## BrHfI5Rb2 (I4mm, tetragonal)
HSE06 hybrid DFT results
calculated energy gap: 3.02 eV

## Cs3H4KPt2 (P-4m2, tetragonal)
r2SCAN meta-GGA results
harmonic mean of the directional hole effective masses: 4.699 m0

## ε-FeSi (P213)
SCAN results
calculated minimum direct band gap: 0.434 eV
measured: smallest direct gap = 0.07 eV (cubic FeSi (B20), single crystal, 7 K, spectroscopic ellipsometry)

## TaNb5S6 (P-31m)
DFT-LDA results
D(E) averaged from about 0.4 eV below to about 0.4 eV above EF: 0.580 states/eV per atom
enthalpy of mixing ΔH_mix from the P63/mmc end members NbS and TaS: -2.092 meV atom⁻¹

## CRh2RuY (P4/mmm, tetragonal)
MS1 results
ΔHf: -0.34 eV per atom

## InAl6Sb3As4 (C2/m), at 8 GPa
MACE-MPA-0 (machine-learned potential) results
volume: 19.4 Å3/atom

## AlPtY (P-62m, hexagonal)
vdW-DF-C09 results
ΔHf: -1.15 eV per atom

## Ag10AuPt (Fmmm, orthorhombic), (100) in-plane biaxial strain of -1.5%
EAM (force field) results
energy difference ΔE with respect to the unstrained lattice: 3.987 meV atom⁻¹
average in-plane stress (tensile positive): -2.614 GPa

## KRbS (Pnma, orthorhombic)
HSE12s results
calculated energy gap: 3.28 eV

## Si2Sr (P4/nmm, tetragonal)
r2SCAN meta-GGA results
remark: doubtful: two programs disagree under PBEsol
c-axis resistivity–mean free path product: 35.66 10⁻¹⁶ Ω m²

## CaHN (Pnma)
GW (G0W0 from PBE) results
calculated minimum direct band gap: 3.713 eV

## Al2As3B2P (Pm, monoclinic)
DFT (PBEsol) results
volume: 17.1 Å3/atom

## 3R-S2W, +3.6% uniaxial strain parallel to [11-20]
rev-vdW-DF2 results
⟨ε⊥⟩: -0.842 %

## A15 Mo3Al (Pm-3n)
PBEsol+DMFT results
largest long-lived d-shell local moment in the paramagnetic state: 0.000 μ_B
maximum instantaneous local moment of a d shell: 1.754 μ_B
quasiparticle mass enhancement 1/Z: 1.103

## ε-Ag3Sn, (001) in-plane biaxial strain of +1%
MACE-MPA-0 (machine-learned potential) results
energy difference ΔE with respect to the unstrained lattice: 0.888 meV atom⁻¹
average in-plane stress (tensile positive): 0.730 GPa

## InO6Sr2Ta (Fm-3m, cubic)
HSE06 hybrid DFT results
lowest Γ-point phonon frequency excluding acoustic modes (imaginary reported as negative): -167.9 cm-1